First-principles data

crystal	symmetry	experimental value	method	volume [Å³ per atom]
antiferrodistortive strontium titanate	-	volume 11.84 Å³/atom (diffraction)	rev-vdW-DF2	12.1
Ti3Pb	P63/mmc	-	r2SCAN	18.4
Ga6TeSe3S2	Cm	-	PET-MAD-S 1.6+D3(BJ) (machine-learned potential)	24.4
GaAl4As5	R3m	-	SevenNet-l3i5 (machine-learned potential)	23.7
CsAuICl2	Fmmm	-	PBEsol	33.6
LaPtIn	P-62m	-	PET-MAD-S 1.6 (machine-learned potential)	23.9
HfNiSi	F-43m	-	PBEsol	15.6
ZrSnS4	P2/m	-	PBE+D3(BJ)	22.2
Sr2SnTiO6	P4/mmm	-	MACE-MPA-0 (machine-learned potential)	13.0
InGa2AlO6	Cm	-	SevenNet-0 (machine-learned potential)	11.5
Ba2TiHfO6	Fm-3m	-	PBEsol	13.3
antifluorite Rb2S	Fm-3m	volume 37.31 Å³/atom (diffraction)	optB88-vdW	38.8
Pb2Cd3HgSe2Te4	Cm	-	PET-MAD-S 1.6 (machine-learned potential)	33.6
CdO (cadmium oxide)	F-43m	CdO (Fm-3m): volume 12.95 Å³/atom (diffraction)	PET-OMAD-S (machine-learned potential)	16.2
Ga5Al3N3SbAs4	P3m1	-	LDA	18.1
MoAlGe	P3212	-	PBEsol	14.8